Computed values

Si4C3Ge (space group Amm2), P substituting for Ge, 1 in 4
functional: r2SCAN
lattice parameter a: 3.249 Å
b: 6.609 Å
length of lattice vector c: 9.304 Å
average of the 4 shortest interatomic distances from the doping site: 2.160 Å
relative variation of the volume per atom: -0.905 %

orthorhombic IrCuIn4 (space group Fmmm), Fe replacing Cu (Fe_Cu), substitution level 1/4
functional: PBEsol
lattice parameter a: 9.293 Å
b: 9.253 Å
length of lattice vector c: 10.94 Å
average of the 10 shortest interatomic distances from the doping site: 2.798 Å
relative variation of the volume per atom: -0.213 %

hexagonal InAl2P2As (space group P63mc)
functional: HSE06
lattice parameter a: 4.001 Å
length of lattice vector c: 19.85 Å
ρ_calc: 3.689 g/cm^3
mean NN distance: 2.436 Å
minimum interatomic distance: 2.384 Å

trigonal Pt7Cu2 (space group P-31m), Au replacing Cu (Au_Cu), substitution level 1/6
functional: r2SCAN
lattice parameter a: 4.754 Å
length of lattice vector c: 6.791 Å
average of the 12 shortest interatomic distances from the doping site: 2.770 Å
relative variation of the volume per atom: 1.343 %

GdGa2 (space group P6/mmm)
functional: PBEsol
lattice parameter a: 4.188 Å
length of lattice vector c: 4.071 Å
ρ_calc: 7.970 g/cm^3
mean NN distance: 2.665 Å
minimum interatomic distance: 2.418 Å
expt.: a = 4.223, c = 4.137 Å (diffraction)

monoclinic TaNb3AsP3 (space group Cm)
functional: r2SCAN
lattice parameter a: 15.30 Å
b: 3.371 Å
length of lattice vector c: 12.00 Å

hexagonal Pd2Si (space group P-62m), Re replacing Si (Re_Si) (site 2 of 2), 5.56% Re doping
functional: r2SCAN
lattice parameter a: 6.567 Å
length of lattice vector c: 3.422 Å
average of the 9 shortest interatomic distances from the doping site: 2.646 Å
relative variation of the volume per atom: 0.682 %

HfRuGe (space group Cc), As substituting for Ge (next to 3 Hf and 6 Ru), 1 in 12
functional: r2SCAN
lattice parameter a: 10.05 Å
b: 11.58 Å
length of lattice vector c: 6.724 Å
average of the 9 shortest interatomic distances from the doping site: 2.621 Å
relative variation of the volume per atom: -0.028 %

tetragonal Sc2PtPd (space group P4/mmm)
functional: r2SCAN
lattice parameter a: 4.646 Å
length of lattice vector c: 3.289 Å

tetragonal Ru4RhAl5 (space group P4/mmm)
functional: r2SCAN
lattice parameter a: 2.981 Å
length of lattice vector c: 14.91 Å
ρ_calc: 8.049 g/cm^3
mean NN distance: 2.575 Å
minimum interatomic distance: 2.561 Å

Ruddlesden–Popper Ba3Sn2O7
functional: r2SCAN
lattice parameter a: 4.148 Å
length of lattice vector c: 21.56 Å
expt.: a = 4.129, c = 21.46 Å (powder)

rhombohedral Ga4Al2N3P3 (space group R3), As replacing N (As_N), substitution level 1/6
functional: r2SCAN
lattice parameter a: 6.168 Å
length of lattice vector c: 17.68 Å
average of the 4 shortest interatomic distances from the doping site: 2.438 Å
relative variation of the volume per atom: 5.688 %

triclinic HfNbTi2C4 (space group P-1)
functional: r2SCAN
lattice parameter a: 3.151 Å
b: 5.434 Å
length of lattice vector c: 5.459 Å
ρ_calc: 7.830 g/cm^3
mean NN distance: 2.199 Å
average distance between Ti and its 6 nearest neighbours: 2.200 Å

zinc-blende InAs (space group F-43m), Nb replacing In (Nb_In), 6.25% Nb doping
functional: r2SCAN
lattice parameter a: 6.102 Å
average of the 4 shortest interatomic distances from the doping site: 2.565 Å
relative variation of the volume per atom: -0.302 %

orthorhombic ScPdSi (space group Pnma)
functional: r2SCAN
lattice parameter a: 6.575 Å
b: 4.076 Å
length of lattice vector c: 7.403 Å
ρ_calc: 6.008 g/cm^3
mean NN distance: 2.589 Å
minimum interatomic distance: 2.451 Å
expt.: a = 6.558, b = 4.07, c = 7.416 Å (orthorhombic TiNiSi type, 300 K, powder X-ray diffraction, on the paper's own axes)

GeS2 (space group I-42d), Ir substituting for Ge, 10% Ir
functional: r2SCAN
lattice parameter a: 5.723 Å
length of lattice vector c: 8.896 Å
average of the 4 shortest interatomic distances from the doping site: 2.232 Å
relative variation of the volume per atom: 0.202 %

LuPtAl (space group Pnma)
functional: r2SCAN
lattice parameter a: 6.729 Å
b: 4.353 Å
length of lattice vector c: 7.662 Å

cubic Y4O (space group Pm-3m), N replacing O (N_O), substitution level 1/8
functional: r2SCAN
lattice parameter a: 4.969 Å
average of the 6 shortest interatomic distances from the doping site: 2.461 Å
relative variation of the volume per atom: 0.163 %

monoclinic In3Ga5Te4Se4 (space group Pm), P replacing Se (P_Se) (site 4 of 4), substitution level 1/8
functional: r²SCAN+D3(BJ)
lattice parameter a: 6.988 Å
b: 4.018 Å
length of lattice vector c: 16.62 Å
average of the 3 shortest interatomic distances from the doping site: 2.425 Å
relative variation of the volume per atom: -1.530 %

cubic MgTl2ZnF6 (space group Fm-3m), Ga replacing Zn (Ga_Zn), substitution level 1/4
functional: r2SCAN
lattice parameter a: 8.220 Å
average of the 6 shortest interatomic distances from the doping site: 1.953 Å
relative variation of the volume per atom: 0.731 %

PtSe (space group P42/m)
functional: r2SCAN
lattice parameter a: 6.763 Å
length of lattice vector c: 6.949 Å
ρ_calc: 11.46 g/cm^3
mean NN distance: 2.442 Å
minimum interatomic distance: 2.433 Å

monoclinic Ba2GeSe4 (space group P21/m), Sn replacing Ge (Sn_Ge), substitution level 1/4
functional: r2SCAN
lattice parameter a: 7.197 Å
b: 7.176 Å
length of lattice vector c: 9.168 Å
average of the 4 shortest interatomic distances from the doping site: 2.511 Å
relative variation of the volume per atom: 1.616 %

trigonal RuNiSi (space group P3m1), Pt replacing Ru (Pt_Ru) (next to 5 Ni, 3 Ru and 6 Si), 16.7% Pt doping
functional: r2SCAN
lattice parameter a: 4.025 Å
length of lattice vector c: 5.110 Å
average of the 14 shortest interatomic distances from the doping site: 2.680 Å
relative variation of the volume per atom: 1.328 %

hexagonal CaPt4Al6 (space group P-6m2)
functional: r2SCAN
lattice parameter a: 7.279 Å
length of lattice vector c: 4.010 Å